| formula | space group | system | theory | volume [Å³/atom] | experimental value |
|---|---|---|---|---|---|
| monoclinic dysprosium manganese selenide Dy$_4$MnSe$_7$ | Cm | - | DFT-PBE | 25.1 | - |
| tetragonal Zr$_2$AsN$_2$ | I4/mmm | at 2 GPa | CHGNet 0.3.0 (machine-learned potential) | 15.3 | - |
| orthorhombic zirconium titanium oxide ZrTi$_3$O$_8$ | C222 | -1.5% biaxial strain in the (010) plane | PET-OMat-S (machine-learned potential) | 12.3 | - |
| cubic ruthenium silicide RuSi$_2$ | Fm$\bar{3}$m | - | DFT-PBE | 15.3 | - |
| tetragonal indium gallium telluride In$_3$GaTe$_4$ | I422 | at 1 GPa | DFT-r2SCAN | 31.0 | - |
| sphalerite-type cadmium telluride | - | - | DFT-PBEsol | 34.2 | volume 34.01 Å³/atom (diffraction) |
| orthorhombic Au$_3$Sb$_2$Sn | Cmmm | - | AM05 | 22.0 | - |
| trigonal Nb$_5$MoC$_3$B$_3$ | P3m1 | at 2.5 GPa | PET-OMAD-S (machine-learned potential) | 11.2 | - |